Q: What does TM give for TiSn₃S₇Se [Pm] (remark: doubtful: it includes the strain energy of another functional's geometry)?
A: The formation energy per atom is -0.72 eV atom⁻¹.

Q: What does DFT-LDA give for a two-dimensional structure of platinum ditelluride (PtTe₂) [P6₃mc] (3 ML)?
A: The E_vac − EF is 4.55 eV.
In the lab, PtTe2 (1T, P-3m1) shows a work function of 4.65 eV (single crystal, (001) face, ultraviolet photoelectron spectroscopy).